Ba$_{2}$Ag$_{2}$In (#127) was studied in r2SCAN meta-GGA, where its mean interband ε2 from 800 to 2500 nm equals 25.
Within r2SCAN+rVV10, Tl4TmY3S8 (R-3m) is found to have a distance to the next valence band of 0.83 eV.
Tl2AgIrCl6 (Fm-3m) was studied in r2SCAN+rVV10, where its electron effective mass equals 0.41 m_e.
Within r2SCAN meta-GGA, La$_{2}$GaAl$_{2}$Si (#187) is found to have a states at the Fermi level of 0.41 per eV per atom.
KTlBr$_{4}$ (#52) was studied in r2SCAN+rVV10, where its volume equals 35.0 Å³/atom.
SrCaCuO$_{2}$Cl$_{2}$ (#107) was studied in r2SCAN meta-GGA, where its electron effective mass equals 1.20 m_e.
FeTaTe$_{2}$ (#8) was studied in r2SCAN+rVV10, where its shear modulus equals 21.7 GPa, its Young's modulus equals 56.2 GPa, its Poisson ratio equals 0.30, its density equals 8.40 g/cm³, its hydrostatic bulk modulus equals 32.3 GPa and its universal anisotropy index equals 4.7.
Ba3Au2Al2 (Immm) was studied in r2SCAN meta-GGA, where its width of hyperbolic range equals 0.00 eV and its mean interband ε2 from 800 to 2500 nm equals 30.
Fe$_{4}$CoIrSi$_{2}$ (#115) was studied in r2SCAN meta-GGA (remark: metallic, and in good metals electrons carry most of the heat), where its bulk over shear modulus equals 2.40, its longitudinal sound speed equals 6.07 km/s, its transverse sound speed equals 3.14 km/s, its mean sound speed equals 3.52 km/s, its Debye temperature equals 464 K and its minimum lattice thermal conductivity equals 1.3 W/(m K).
Within r2SCAN+rVV10 shifted to the HSE06 gap, HfGeTe$_{3}$ (#62) is found to have a refractive index at long wavelengths of 3.62, an electronic permittivity of 13.1, a refractive index at 589 nm of 3.83, a birefringence at long wavelengths of 0.581, a birefringence at 589 nm of 1.590 and an onset of direct absorption at 1 per μm of 0.68 eV.
CsBF$_{4}$ (cesium tetrafluoroborate) (#62) was studied in r2SCAN meta-GGA, where its field gradient Vzz (Cs) equals -2.86 ×10²¹ V/m², its field gradient's asymmetry (Cs) equals 0.66, its quadrupole coupling size (Cs) equals 0.237 MHz, its highest NQR line (Cs) equals 0.048 MHz, its field gradient Vzz (B) equals -0.119 ×10²¹ V/m² and its field gradient's asymmetry (B) equals 0.79.
In the lab, K2Si2O5 (Cc) shows a volume of 15.15 Å³/atom (150 K, diffraction). K$_{2}$Si$_{2}$O$_{5}$ (potassium disilicate) (#9) was studied in r2SCAN meta-GGA, where its volume equals 15.3 Å³/atom.